When orthorhombic Rb₂ZrClI₂Br₃ (space group Fmm2, no. 42) is calculated with r2SCAN+rVV10+SOC, the calculated band gap is 2.26 eV.
When monoclinic SrCa₂PbTeSe₃ (space group Pm, no. 6) is calculated with PET-OMAD-S (machine-learned potential), the formation energy from the elements is -1.56 eV atom⁻¹.
When rhombohedral Ga₂SnGeSe₂ (space group R3m, no. 160) is calculated with r2SCAN+rVV10, the average volume per atom is 26.1 Å³ per atom.
We ran PET-OMAD-S (machine-learned potential) on rhombohedral Ti₂Pt₂GeSi (space group R3m, no. 160) and found that its average volume per atom is 16.9 Å³ per atom.
When tetragonal CsCo₂P₂ (space group I4/mmm, no. 139) is calculated with PBEsol, the lowest optical-branch frequency at the BZ center (negative for an imaginary mode) is 75.59 1/cm.
We ran HISS on RbLiH2I4 (space group I222) and found that its calculated band gap is 5.04 eV.
We ran r2SCAN+rVV10 on tetragonal CaBeZn₂O₄ (space group I4̄2m, no. 121) (remark: doubtful: it relaxed to a cell whose proportions differ from the given one's by over 8%) and found that its average volume per atom is 10.5 Å³ per atom.
When Mg3Au2Zn (space group Cmmm) is calculated with MS-PBEl, the calculated band gap is 0.00 eV.
We ran HSE03 on AgMgBi (space group F-43m) (at 3 GPa) and found that its lowest optical-branch frequency at the BZ center (negative for an imaginary mode) is 127.1 1/cm.
We ran rev-vdW-DF2 on tetragonal Sc₂Zr₂Cu (space group I4/mmm, no. 139) and found that its formation energy from the elements is -0.10 eV atom⁻¹.
We ran PBEsol on tetragonal HfCo₃Al₂ (space group P4/mmm, no. 123) and found that its average volume per atom is 12.5 Å³ per atom.
When MgV2O6 (C2/m) is measured, the highest zone-centre phonon is 922 cm⁻¹ (monoclinic brannerite-type, powder, 300 K, Raman). We ran PET-OMat-S (machine-learned potential) on MgV2O6 (space group C2/m) (remark: without LO-TO splitting) and found that its highest optical phonon frequency at Γ is 961 1/cm.
When hexagonal NbIrGa (space group P6̄2m, no. 189) is calculated with r2SCAN, the density of states within about 0.2 eV of the Fermi energy is 0.359 states/eV per atom.
When Ta2MoWC3 (space group R3m) is calculated with PBEsol, the lowest optical-branch frequency at the BZ center (negative for an imaginary mode) is 69.70 1/cm, the e-ph resistivity at 300 K (I ∥ ab) is 44.33 μΩ cm, the phonon resistivity ρ_ph parallel to c at T = 300 K is 73.14 μΩ cm, the λ_ep is 0.869 and the electron mean free path at 300 K is 2.412 nm.
We ran PET-MAD-S 1.6 (machine-learned potential) on Ta10MoW (space group C2/m) (+1.5% biaxial strain in the (001) plane, other dimensions held) and found that its strain energy is 7.880 meV atom⁻¹ and its average of the two in-plane principal stresses (tension taken as positive) is 4.721 GPa.
We ran r2SCAN+D3(BJ) on Cd5HgS6 (space group P1) and found that its highest zone-center phonon frequency of the computed cell is 314.4 1/cm.